With rigid-ion Morse (force field), we obtain for rutile tin(IV) oxide ((110)-plane biaxial strain: -2.4%) (remark: without LO-TO splitting) a highest optical phonon frequency at Γ of 912 1/cm. In experiments on unstrained SnO2 (rutile, P42/mnm), the highest zone-centre phonon is 776 cm⁻¹ (B2g Raman).
Calculations on BiAl3O6 (R3, #146) with PBEsol yield a volume per atom of 10.1 Å^3/atom.
Calculations on MgCd2Zn3O6 (P3m1) with PET-OMat-S (machine-learned potential) yield a single-crystal elastic constant C44 of 29.78 GPa, a ν$_{VRH}$ of 0.359, an isotropic aggregate V$_P$ of 5.321 km/s, an isotropic aggregate V$_S$ of 2.493 km/s and a θ$_D$ from the mean sound velocity of 348.1 K.
With RPBE, we obtain for NaNiO$_2$ (sodium nickel dioxide) (#194) an electronic density of states near the Fermi level (within about 0.2 eV) of 0.469 states/eV per atom, a near-E$_F$ spin polarization of 97.74 % and a largest local magnetic moment (spin contribution) of 0.770 μ_B. Experimentally, NaNiO2 (monoclinic Jahn-Teller distorted layered structure, C2/m) has an ordered moment of 1 μB (powder, for Ni, neutron diffraction).
Calculations on HfZrCN (#160) with PBE yield an electronic density of states near the Fermi level (within about 0.2 eV) of 0.235 states/eV per atom and a ⟨v$_F$⟩ of 8.697 10⁵ m/s.
With r2SCAN, we obtain for TiAl (titanium monoaluminide) (#187) an electronic density of states near the Fermi level (within about 0.2 eV) of 0.774 states/eV per atom, a ⟨v$_F$⟩ of 3.958 10⁵ m/s, a near-E$_F$ spin polarization of -31.37 % and a largest local magnetic moment (spin contribution) of 0.419 μ_B.
With PBE+U, we obtain for Cs$_2$FeO$_2$ (cesium iron oxide) (#72) a largest local magnetic moment (spin contribution) of 3.660 μ_B.
With PET-OMAD-S+D3(BJ) (machine-learned potential), we obtain for ordered InSe$_{0.5}$S$_{0.5}$ (#11) a G$_{VRH}$ of 20.31 GPa, an isotropic Young's modulus in the Voigt–Reuss–Hill (VRH) scheme of 53.65 GPa and a ν$_{VRH}$ of 0.321.
Calculations on CsHgAs$_3$O$_6$ (#146) ((0001)-plane biaxial strain: +1%) with PBEsol yield an average electron effective mass of 1.08 m_e.
With PBEsol, we obtain for LaLuAl2O6 (I-42m) (+2.4% uniaxial strain along [001]) a direction-averaged hole mass m$_h$ (harmonic mean) of 0.946 m_e.
With PBE, we obtain for cubic titanium disulphide a unit cell dimension a of 9.817 Å, a ρ$_{calc}$ of 3.145 g/cm^3, a mean nearest-neighbour (NN) spacing of 2.433 Å, a d$_{min}$(Ti–first shell) of 2.433 Å and a distance from titanium to the furthest atom in its first coordination sphere of 2.433 Å. In the lab, TiS2 (P-3m1) shows a density of 3.22 g/cm³ (293 K).
Calculations on intermetallic Li$_3$Al$_2$Bi$_2$ (#12) ((100)-plane biaxial strain: -1.6%) with PET-OMAD-S (machine-learned potential) yield a volume per atom of 22.4 Å^3/atom.
Calculations on intermetallic Au$_3$CuSn$_4$ (#10) with r2SCAN yield a d$_{min}$(Sn–first shell) of 2.753 Å and a distance from tin to the furthest atom in its first coordination sphere of 2.981 Å.
With PBEsol, we obtain for intermetallic NbGa$_3$ (#139) a lowest optical-branch frequency at the BZ center (negative for an imaginary mode) of 96.98 1/cm.
Calculations on MgZnO2 (Pmc21) with PBEsol yield a unit cell dimension a of 3.273 Å, a cell length b of 5.613 Å, a unit cell dimension c of 5.163 Å, a ρ$_{calc}$ of 4.261 g/cm^3 and a mean nearest-neighbour (NN) spacing of 1.968 Å.
With PBE, we obtain for a two-dimensional structure of VReS4 (uniaxial strain ε_xx = +1.5%, x ∥ shortest lattice vector) an energy relative to the unstrained structure of 2.161 meV atom⁻¹ and a 2D uniaxial stress σ (positive in tension) of 1.752 N/m.
Calculations on ZrHf3Si8 (C222) with rSCAN (remark: doubtful: it includes the strain energy of another functional's geometry) yield a ΔE$_f$ of -0.50 eV atom⁻¹.
With PBE, we obtain for Y2Mn2O3S3 (P-4m2) a calculated bandgap of 0.00 eV.
With PBEsol, we obtain for AsAl$_2$BN$_4$ (#8) (under 4 GPa pressure) a volume per atom of 9.3 Å^3/atom.
With PBEsol, we obtain for AlBiFe2O6 (#146) (uniaxial strain ∥ [0001]: +1.5%) a direction-averaged hole mass m$_h$ (harmonic mean) of 1.694 m_e, a largest local magnetic moment (spin contribution) of 3.649 μ_B, an energy relative to the unstrained structure of 1.021 meV atom⁻¹ and a uniaxial tensile stress (negative in compression) of 2.214 GPa.
Calculations on InBAl2N4 (P-42m) with PBEsol yield a lowest optical-branch frequency at the BZ center (negative for an imaginary mode) of 206.2 1/cm, a mean clamped-ion dielectric constant of 5.924 and a n$_∞$ (orientational average) of 2.434.
Calculations on an atomically thin sheet of RuNiCl$_6$ (ruthenium nickel chloride) with AM05 yield a calculated bandgap of 0.40 eV.
With PBE, we obtain for BC2P (P2221) (-1.2% uniaxial strain along [100]) a volume per atom of 8.3 Å^3/atom.
With PBE, we obtain for intermetallic AgAuSn$_8$ (#21) an electronic density of states near the Fermi level (within about 0.2 eV) of 0.462 states/eV per atom.